Calculated properties

PBE0@PBE gives a two-dimensional crystal of GeP (+0.5% biaxial strain in its plane) a theoretical smallest direct gap of 3.160 eV.
PBEsol gives tetragonal FeCo6Pt (P4/mmm, #123) (+0.75% biaxial strain in the (110) plane) a total magnetic moment per atom of 1.6 μB per atom.
SevenNet-l3i5 (machine-learned potential) gives tetragonal ordered Sr0.5Ca0.5CuSe2 (P4/mmm, #123) (remark: without LO-TO splitting) an ω_max(Γ) of 195 cm^-1.
PBE gives cubic TaTi3C4 (P-43m, #215) an electronic density of states near the Fermi level (within about 0.2 eV) of 0.363 states/eV per atom.
PBEsol gives rhombohedral ZnGeTi2O6 (R3, #146) (-1% biaxial strain in the (0001) plane) a hole effective mass mh* harmonically averaged over directions of 6.009 m_0.
PET-OMat-S+D3(BJ) (machine-learned potential) gives monoclinic HfPtS4 (P2/m, #10) (remark: without LO-TO splitting) an ω_max(Γ) of 344 cm^-1.
In experiments on VCo2Sn (Fm-3m), the volume is 13.37 Å³/atom (diffraction). PET-OMat-S (machine-learned potential) predicts that full-Heusler VCo2Sn has a volume per atom of 14 Å3/atom.
PBE predicts that rutile-type PdF2 (P42/mnm, #136) (remark: doubtful: the cells may be in different spin or electronic states, so their differences needn't come from the stated change) has an electronic density of states near the Fermi level (within about 0.2 eV) of 0.768 states/eV per atom.
GFN1-xTB (tight binding) predicts that orthorhombic ordered AlP0.25As0.5Sb0.25 (Pmm2, #25) (on the lattice of Ga4PAs2Sb) has a lowest ω_opt(Γ) (< 0 if imaginary) of 42.33 cm^-1.
PBE gives trigonal ordered Ge0.4Si0.6C (P3m1, #156) (+3% biaxial strain in the (0001) plane) a volume per atom of 12 Å3/atom.
PET-OMat-S (machine-learned potential) gives Ta3Ag (Pm-3m) a volume per atom of 18 Å3/atom.
WC predicts that rock-salt SiC (Fm-3m, #225) (remark: doubtful: it includes the strain energy of another functional's geometry) has an energy relative to the P3m1 phase of 690.1 meV atom⁻¹.
vdW-DF-C09 gives tetragonal CsKCdSe2 (P-4m2, #115) (on the lattice of CsKMgSe2) a G_VRH of 7.78 GPa, an E_Hill of 21.51 GPa, an elastic modulus C11 of 39.56 GPa, an elastic modulus C12 of 23.60 GPa and an elastic modulus C13 of 24.04 GPa.
In experiments on unstrained LaNbO4 (monoclinic fergusonite, C2/c), the band gap is 4.35 eV (powder, UV-vis diffuse reflectance). PBEsol gives fergusonite LaNbO4 (C2/c, #15) (+1% biaxial strain in the (010) plane, other dimensions held) a theoretical energy band gap of 3.7 eV.
PET-MAD-S 1.6 (machine-learned potential) gives tetragonal Cu2HgSiSe4 (I-4, #82) a volume per atom of 23 Å3/atom.
PBEsol gives monoclinic Al7P4As2Sb (Cm, #8) (remark: doubtful) a CBM effective mass of 0.32 m_0.